[DFT (r2SCAN)] cubic Cr4NbTi (space group F-43m): DOS near E_F (about ±0.2 eV) = 0.585 states/eV per atom
[WC] hexagonal LiKTe (space group P-6m2): average volume per atom = 31.4 Å³ per atom; vs expt.: LiKTe (P4/nmm): volume 30.12 Å³/atom (diffraction)